| formula | space group | case | theory | remark | result | experimental value |
|---|---|---|---|---|---|---|
| ordered In₀.₅Ga₀.₂₅Al₀.₂₅P | #8 | - | B1WC | - | computed direct gap Eg,dir 1.936 eV | - |
| Sr₄ZnIn | #123 | +2.4% uniaxial strain parallel to [001] | r2SCAN | - | average strain perpendicular to the loading direction -0.655 % | - |
| In₃P₂As | #8 | - | r2SCAN | - | length of lattice vector a 21.94 Å; b 4.225 Å; cell parameter along the c axis 7.315 Å; density ρ 5.000 g/cm³; average distance from each atom to its closest neighbor 2.571 Å; angle β between the conventional lattice vectors a and c 109.4 degrees | - |
| BaNiO3 | P63mc | -1.5% uniaxial strain along [11-20] | r2SCAN | doubtful | V/N 13.1 Å³/atom | unstrained BaNiO3 (P63mc): volume 13.20 Å³/atom (diffraction) |
| SnGeSe4 | C2/m | - | BEEF-vdW | - | V/N 27.8 Å³/atom | - |
| RhPt₅ | #65 | (010) plane strained biaxially by -3% | r2SCAN | - | average DOS within approximately ±0.2 eV of the Fermi level 1.729 states/eV per atom; energy difference ΔE with respect to the unstrained lattice 28.20 meV/atom; avg. in-plane stress (+ = tension) -10.79 GPa | - |
| ordered Rb₀.₈Cs₀.₂H | #166 | - | PET-MAD-S 1.6 (machine-learned potential) | - | lowest zone-centre optic mode frequency (negative when imaginary) 32.24 cm^-1 | - |
| BaPtSb | #187 | - | MGGAC | - | average DOS within approximately ±0.2 eV of the Fermi level 0.549 states/eV per atom; average band velocity magnitude at EF 5.357 10⁵ m/s | - |